DFT results

1. GaMo4S8 [F-43m]: r2SCAN average volume per atom 18.1 Å3/atom; vs experiment: volume = 17.77 Å³/atom (diffraction)
2. BiCr8Mo7F48 [R-3]: r2SCAN+U spin-phonon frequency shift Δω at Γ 11 1/cm, lowest Γ-point optical phonon frequency across both magnetic orders 50 1/cm
3. CaGd4O7 [C2/m]: HSE06 computed minimum direct energy gap 4.07 eV, computed band gap in the presence of spin-orbit coupling 4.05 eV
4. Mg3RuO6(11-20) slab [R-3]: r2SCAN surface energy 1.05 J/m²
5. Ti6Ir7Ga16 [Fm-3m]: r2SCAN crystal density 10.24 g cm⁻³, decomposition energy ΔEd (compound minus competing phases) 74 meV per atom, atomization energy per atom 4.81 eV atom⁻¹, electronic density of states at the Fermi level N(EF) 0.41 per eV per atom
6. Ca2Nd2NiMnO8 [Cmme]: r2SCAN crystal density 5.90 g cm⁻³, decomposition energy ΔEd (compound minus competing phases) 59 meV per atom, electronic density of states at the Fermi level N(EF) 0.06 per eV per atom
7. Ruddlesden-Popper Sr2TiO4 [I4/mmm]: r2SCAN average surface energy γ_avg of the Wulff particle 0.957 J/m², area fraction of the dominant facet family in the Wulff shape 38 %, flatness of the equilibrium crystal habit 1.25, elongation of the Wulff shape 1, sphericity (Wulff construction) 0.88, formation energy of a 5 nm nanoparticle -3.235 eV atom⁻¹
8. Ti2NbSi(041) slab [Cmcm]: r2SCAN workfunction 3.87 eV
9. Y5AsSe4 [Immm]: r2SCAN+rVV10 elongation of the Wulff shape 1, flatness of the equilibrium crystal habit 1.004, average surface energy γ_avg of the Wulff particle 0.76 J/m², formation energy of a 5 nm nanoparticle -1.863 eV atom⁻¹, sphericity (Wulff construction) 0.81
10. AlSiCN [Pmc21]: HSE06 computed bandgap 3.76 eV
11. 2H-CuAlO2: HSE06 average volume per atom 10.0 Å3/atom; vs experiment: volume = 9.99 Å³/atom (diffraction)
12. PbSnTe2 [R-3m]: r2SCAN+rVV10 elongation of the Wulff shape 1, flatness of the equilibrium crystal habit 1, area fraction of the dominant facet family in the Wulff shape 25 %, average surface energy γ_avg of the Wulff particle 0.373 J/m², formation energy of a 5 nm nanoparticle -0.284 eV atom⁻¹, sphericity (Wulff construction) 0.95
13. Pb2CdBr6 [P-3]: r2SCAN+rVV10 shear modulus G 7 GPa, modulus of elasticity 19 GPa
14. LaBi7Si8O28 [C2]: r2SCANh computed band gap in the presence of spin-orbit coupling 3.20 eV, crystal density 6.18 g cm⁻³, decomposition energy ΔEd (compound minus competing phases) 58 meV per atom
15. Mg3Pt3Zn2 [Immm]: r2SCAN compression modulus 127 GPa
16. VFe6Ge(0001) slab [R-3m], slab: large: RPBE RPBE adsorption energy of H -0.36 eV, RPBE adsorption energy of CH3 0.80 eV, RPBE adsorption energy of H relative to that of CH3 -1.16 eV